Simulation summary

Ca3Hg2As3P (Cm)
functional: DFT (LDA)
remark: doubtful: it includes the strain energy of another functional's geometry
energy relative to the composition-weighted average of Ca3Hg2As4 and Ca3Hg2P4 in their C2/m forms: 7.107 meV/atom

ZnIn2S4 (indium zinc sulfide) (R3m), two-dimensional (2D) nanosheet, 2L
functional: r²SCAN+D4
remark: doubtful
WF: 3.5 eV

Fe2Al(0001) slab (P-3m1), thickness t = 10.2 Å
functional: DFT-PBEsol
density of states within about 0.2 eV of the Fermi energy: 0.564 states/eV per atom
DOS spin polarization near E_F: -18.69 %
maximum local spin moment: 2.385 Bohr magnetons
magnetocrystalline anisotropy energy E_MCA (positive favors an easy axis): -0.047 meV/atom
orbital magnetic moment of the most magnetic element: 0.052 Bohr magnetons

BaAlBO3F2 (P-62c), aluminum-site cadmium, sublattice concentration 1/6
functional: DFT-HSE06
computed maximum gap around the Fermi energy: 6.265 eV
computed energy of the lowest unoccupied state relative to the highest occupied state: 0.000 eV
M_tot per cell: 1 Bohr magnetons
maximum local spin moment: 0.204 Bohr magnetons
lab value: undoped BaAlBO3F2 (P-62c): optical gap = 7.52 eV (UV absorption edge)

Ti4Mo3 (C2/m)
functional: HSEsol
computed bandgap: 0.0 eV

RbMgCrF6(11-20) slab (P312), thickness t = 10.5 Å
functional: DFT-PBEsol
IP: 5.7 eV

2H-barium nickel trioxide, oxygen-site bromine, 2.78% Br-doped
functional: GW (G0W0@r²SCAN)
remark: doubtful
computed maximum gap around the Fermi energy: 1.195 eV

InGaSeTe (P3m1), two-dimensional (2D) nanosheet, 2L
functional: DFT (LDA)
remark: doubtful: the gap is so narrow that the bands may be crossed or inverted
computed bandgap: 0.1 eV

ZrTe (zirconium monotelluride) (P-6m2), zirconium-site hafnium, sublattice concentration 1/18
functional: DFT-r2SCAN
a-axis lattice constant: 3.801 angstrom
length of lattice vector c: 3.870 angstrom
average distance from the impurity site to the 6 nearest atoms: 2.914 angstrom
per-atom volume change ΔV/V_0: -0.182 %

MgIr2In (Fm-3m), neutral vacant indium site, 32-atom cell, chemical potentials of the pure elements
functional: DFT-PBEsol
remark: doubtful
formation enthalpy: 4.3 eV

Ca10LiIn (P-1)
functional: DFT-HSE06
computed bandgap: 0.0 eV

Au9Sn(010) slab (C2/m), thickness t = 4.2 Å
functional: DFT-r2SCAN
WF: 5.0 eV

HfZr4Ag(110) slab (P4/mmm), thickness t = 4.4 Å
functional: HISS
computed bandgap: 0.0 eV

In3GaPSb3(010) slab (Cm), thickness t = 11.1 Å
functional: DFT-PBEsol
conduction band minimum below the vacuum level: 4.0 eV

Sc5ZrRh4 (P4/mmm), scandium-site titanium (site 1 of 3), sublattice concentration 1/20
functional: DFT-r2SCAN
a-axis lattice constant: 3.212 angstrom
length of lattice vector c: 17.32 angstrom
average distance from the impurity site to the 8 nearest atoms: 2.714 angstrom
per-atom volume change ΔV/V_0: -0.469 %

La2PoH4 (R-3m), neutral Po vacancy, 49-atom cell, from the pure elements
functional: PET-MAD-S 1.6 (machine-learned potential)
formation enthalpy: 3.0 eV

Ba4SbSe2Br (I4/mmm), selenium-site phosphorus, sublattice concentration 1/8
functional: DFT-r2SCAN
substitution energy E_sub: 3.0 eV

Ti2NbZn3 (P4/mmm)
functional: LDA+SOC
density of states within about 0.2 eV of the Fermi energy: 0.957 states/eV per atom

Ag4In5 (C2/m)
functional: DFT-PBEsol
remark: without LO-TO splitting
maximum zone-center phonon frequency (no LO-TO splitting): 171 cm⁻¹

PtPd5(11-20) slab (P-6m2), thickness t = 5.4 Å
functional: DFT-r2SCAN
density of states within about 0.2 eV of the Fermi energy: 1.994 states/eV per atom

Ca2PdIn (P4/mmm), Pb substituting for In, 1 in 8
functional: DFT-HSE06
density of states within about 0.4 eV of the Fermi energy: 0.416 states/eV per atom

Sc4InGa2N7 (I4mm), nitrogen-site oxygen (site 5 of 7), 14.3% O-doped
functional: DFT-HSE06
computed maximum gap around the Fermi energy: 1.468 eV
computed energy of the lowest unoccupied state relative to the highest occupied state: 0.000 eV

Y4Sn3Si5 (C2)
functional: HISS
density of states within about 0.4 eV of the Fermi energy: 0.325 states/eV per atom

RhPtCu2 (R3m), (11-20) surface, 5.3 Å film
functional: HSE12
WF: 4.9 eV

Hf2MnRh (P4/mmm), (110) surface, 6.7 Å film
functional: DFT-HSE06
net magnetization: 0.5 μB per atom

La2GaAl5 (Amm2)
functional: N12
remark: doubtful: it includes the strain energy of another functional's geometry
ΔE_f: -0.5 eV/atom

BaAu8Cu4 (C2/m), neutral gold-on-copper antisite defect, periodic cell with 26 atoms
functional: DFT-r2SCAN
remark: doubtful
density of states within about 0.4 eV of the Fermi energy: 0.241 states/eV per atom

Ca2Pd3(100) slab (P4/mbm), thickness t = 7.0 Å
functional: MACE-MPA-0 (machine-learned potential)
γ_surf: 0.9 J/m²

MgS (magnesium sulphide) (P42/mnm)
functional: DFT-r2SCAN
ΔE_f: -1.6 eV/atom
lab value: MgS (Fm-3m): formation enthalpy = -84.39 kcal/mol (298 K)

MgRh3B (Pm-3m), neutral native boron interstitial, 35-atom cell, chemical potentials of the pure elements
functional: mBEEF
remark: doubtful: it includes the strain energy of another functional's geometry
formation enthalpy: -0.5 eV

Mg5NiZn4(110) slab (P4/mmm), thickness t = 9.0 Å
functional: DFT (LDA)
remark: doubtful: it includes the strain energy of another functional's geometry
γ_surf: 1.0 J/m²

Ca3SiO5 (C3S) (P63mc)
functional: r²SCAN+D3(BJ)-ATM
computed maximum gap around the Fermi energy: 3.357 eV
computed energy of the lowest unoccupied state relative to the highest occupied state: 3.357 eV